Calculated properties

chalcopyrite AgFeSe$_{2}$; r2SCANh (remark: in its own antiferromagnetic order); magnetic moment 0.00 Bohr magnetons per atom
CeAl2 (Fd-3m); r2SCAN+D3; magnetic moment 0.35 Bohr magnetons per atom
uraninite (uranium dioxide); revPBE; magnetic moment 0.67 Bohr magnetons per atom
orthorhombic titanium(III) oxychloride (TiOCl) (Pmmn, no. 59); BLYP (remark: it relaxed far from the starting structure); a-axis lattice constant 3.420 Å; b-axis length 3.857 Å; unit-cell parameter c 13.795 Å [expt.: a = 3.354 Å (295 K, powder X-ray Rietveld refinement, on the paper's own axes)]
ZrSe3 (P21/m); BEEF-vdW; atomic volume 26.1 Å³ per atom [expt.: volume = 23.89 Å³/atom (diffraction)]
rock-salt PbTe (Fm-3m); GGA-PBE (remark: without LO-TO splitting); highest Γ-point phonon frequency 24 cm-1 [expt.: highest zone-centre phonon = 18 cm⁻¹ (rock salt, 5 K, optical spectroscopy)]
monoclinic hexaindium heptasulfide (In$_{6}$S$_{7}$) (P2$_{1}$/m, no. 11); GGA-PBEsol; unit-cell parameter c 17.080 Å; β angle 101.74 ° [expt.: c = 17.166 Å (on the paper's own axes)]
MgZn2-type HfAl$_{2}$; r2SCAN+D4; ΔE$_{f}$ -0.51 eV/atom